| compound | symmetry | system | method | volume per atom [A^3/atom] | experiment |
|---|---|---|---|---|---|
| Na3MnH6 | R-3 | -3.6% biaxial strain in the (11-20) plane | r2SCAN | 10 | - |
| Sn2Ge4SiC | Fmm2 | +2.4% uniaxial strain along [001] | vdW-DF2 | 25 | - |
| HfZrSn2Se4Te4 | C2/m | - | HSE06+D3(BJ) | 26 | - |
| IrRh | I4_1/amd | - | MS-B86bl | 14 | - |
| Gd3Cu2AgO6 | C2/m | - | r2SCAN | 16 | - |
| CaClI | C2/m | -3% uniaxial strain along [001] | SevenNet-l3i5+D3(BJ) (machine-learned potential) | 33 | - |
| beryllium oxide | P4_2/mnm | - | r2SCAN | 7 | volume 6.97 Å³/atom (diffraction) |
| RuPt2CuAl2 | P-4m2 | - | r2SCAN | 17 | - |
| CuAu-I ordered In0.5Ga0.5As | - | +1% uniaxial strain along [001] | PET-OMat-S+D3(BJ) (machine-learned potential) | 26 | - |
| HfTiNb2Ge2 | I4mm | - | r2SCAN | 18 | - |
| ordered In0.5Ga0.5I3 | C2 | - | HSE06+D3(BJ) | 35 | - |
| In3GaP2Sb2 | R3m | +1.2% biaxial strain in the (0001) plane | SevenNet-0 (machine-learned potential) | 30 | - |